First-principles data

[DFT-PBEsol] Y3Sc3InN7 (R3m), +0.75% biaxial strain in the (0001) plane: volume per atom = 12.8 Å3/atom
[DFT-PBEsol] CuTe2Cl, 2D form, in-plane strain: +2.4%, biaxial: ionization potential (IP) = 5.21 eV
[PET-OMat-S (machine-learned potential)] InGaAlP3 (P6_3mc): G_H = 39.82 GPa, aggregate Young's modulus Y (VRH) = 100.5 GPa, C11 = 125.2 GPa, C12 = 46.96 GPa, C13 = 34.34 GPa, C33 = 150.7 GPa
[DFT (LDA)] YAl3O6 (R3) (remark: doubtful: it includes the strain energy of another functional's geometry): enthalpy of formation = -3.47 eV atom⁻¹
[rVV10] Pb2SSe (P4/nmm): enthalpy of formation = -0.63 eV atom⁻¹
[DFT-PBEsol] MnNbO4 (Cmmm) (remark: not the ground state): volume per atom = 11.1 Å3/atom
[HSE06@PBE] α-gallium oxide (R-3c), uniaxial [1-100] strain of +0.75%: calculated E_g = 4.35 eV; vs measured: unstrained Ga2O3 (α, corundum, R-3c): band gap 5.1 eV
[DFT-r2SCAN] YAl2N3 (P3m1): lowest optical phonon frequency at Γ (imaginary shown as negative) = 81.53 cm^-1, ⟨ε_∞⟩ = 5.514
[DFT (LDA)] Ge2SSe (P21/m), +3.6% biaxial strain in the (001) plane, other dimensions held: effective mass of electrons = 0.26 m_e
[DFT-r2SCAN] GaAl6PAs6 (Imm2) (remark: doubtful: it includes the strain energy of another functional's geometry): enthalpy of formation = -0.61 eV atom⁻¹
[PBE+rVV10L] Mn (Fm-3m) (remark: doubtful): volume per atom = 10.6 Å3/atom; vs measured: Mn (I-43m): volume 12.21 Å³/atom (298 K, diffraction)
[HSE06@PBE] MgZnSe2 (P3m1), biaxial ε_∥ = +0.8%, (0001) plane: calculated E_g (direct) = 2.605 eV
[DFT-PBEsol] NiAs-type TiAs (P63/mmc), +1.6% biaxial strain in the (0001) plane (remark: without LO-TO splitting): highest optical phonon frequency at Γ = 274 cm^-1
[DFT-PBE] Pt5HgP (P4/mmm), biaxial ε_∥ = +1.2%, (001) plane: unit cell dimension a = 4.018 Å, c = 7.150 Å, ρ_calc = 17.37 g/cm³, mean distance to the closest neighbouring atom = 2.567 Å, d_min(Pt–first shell) = 2.457 Å, longest Pt bond length in the first coordination shell = 2.950 Å
[DFT (LDA)] SnC2O6 (C222), at 2.5 GPa: volume per atom = 9.7 Å3/atom
[PET-MAD-S 1.6 (machine-learned potential)] Ga2AlAs2Sb (I-4m2): bulk modulus B = 62 GPa